{"compound": "dhcp palladium", "system": "neutral point defect V_Pd (site 1 of 2), supercell size: 36 atoms, reference: pure elements", "method": "PET-OMAD-S (machine-learned potential)", "energy of formation [eV]": 1.4}
{"compound": "NbP", "space_group": "P-6m2", "system": "(11-20) surface, 8.2 Å film", "method": "DFT (r2SCAN)", "theoretical bandgap energy [eV]": 0.0, "observed": "bulk NbP (I41md): band gap 0 eV (a metal, no gap)"}
{"compound": "Sb₂STe₂", "system": "ultrathin sheet", "method": "hybrid DFT (HSE06)", "remark": "doubtful", "E_vac − E_CBM [eV]": 4.7}
{"compound": "wurtzite magnesium oxide", "space_group": "P6₃mc, No. 186", "system": "neutral point defect Oᵢ, magnesium-rich, 36 atoms/cell", "method": "DFT (PBEsol)", "remark": "doubtful: it includes the strain energy of another functional's geometry", "energy of formation [eV]": 6.6}